Simulation summary

## Au, +1.5% biaxial strain parallel to (111)
rSCAN results
electronic DOS in a window of about ±0.2 eV centered on the Fermi energy: 0.271 states/eV per atom
average Fermi velocity: 14.31 10⁵ m/s
mean in-plane normal stress in the tension-positive convention: 1.441 GPa

## NaTlAs in No. 12
TM results
remark: doubtful: it includes the strain energy of another functional's geometry
ΔH$_{f}$: -0.17 eV atom⁻¹

## Pt2Mo-type VNi$_{2}$ in No. 71, +1.2% biaxial strain parallel to (001)
MEAM (force field) results
remark: doubtful: it relaxed to a cell whose proportions differ from the given one's by over 8%
V/N: 12.3 A^3/atom
observed: unstrained VNi2 (Immm): volume = 11.57 Å³/atom (diffraction)

## 1T-TiTe$_{2}$ in No. 164, under uniaxial strain of +0.5% in the [11$\bar{2}$0] direction
r2SCAN+D3(BJ) results
average lateral strain: -0.136 %